Simulation summary

Crystal, Space group, System, Theory, Remark, Result, experiment
indium orthoniobate, #13, at 2 GPa, DD-RSH-CAM, -, calculated VBM–CBM gap 6.08 eV, -
GaO3Y, #167, -, WC, -, calculated VBM–CBM gap 3.79 eV, -
caesium lead chloride, #140, on the lattice of CsPbBr3, SG4, -, calculated VBM–CBM gap 2.35 eV, -
BeHg3S2Te2, #35, -, r²SCAN+SOC, doubtful: the cell and its end members may not have kept one structure, BeHg3Te4–BeHg3S4 mixing energy (P-43m endmembers as reference) 31.67 meV per atom, -
K2O6TaZr, #225, -, SCAN+rVV10, -, electronic density of states near the Fermi level (within about 0.2 eV) 0.512 states/eV per atom, -
silver bismuth tungstate, #2, -, DFT-r2SCAN, -, mean atomic volume 13.6 Å³/atom, -
CaO8TeZr2, #65, +3% biaxial strain in the (001) plane, DFT-r2SCAN, -, lowest q = 0 optical phonon frequency ν_opt (minus sign if imaginary) 95.70 cm⁻¹, -
AuSn2, #166, -, DFT (LDA), -, electronic density of states near the Fermi level (within about 0.2 eV) 0.496 states/eV per atom; average vF 9.553 10⁵ m/s, -
AlBGaP3, #44, -, PBEsol+D3(BJ)-ATM, -, lowest q = 0 optical phonon frequency ν_opt (minus sign if imaginary) 102.2 cm⁻¹, -
Cu2GeO4, #15, -1.2% uniaxial strain along [100], DFT-HSE06, -, "calculated min. direct gap 3.764 eV; largest local spin magnetic moment μ_spin 0.760 Bohr magnetons; E_strain 1.345 meV per atom; uniaxial stress (+ tensile, − compressive) -3.211 GPa", "Cu2GeO4 (I41/amd): ordered moment = 0.89 μB (for Cu, roughly, at 2 K, by neutron diffraction, on a powder)"
Ag3Pt, #221, -, r²SCAN+SOC, -, mean atomic volume 16.6 Å³/atom, -
GaMoNi2, #123, -, DFT-HSE06, -, bulk elastic modulus 217 GPa, -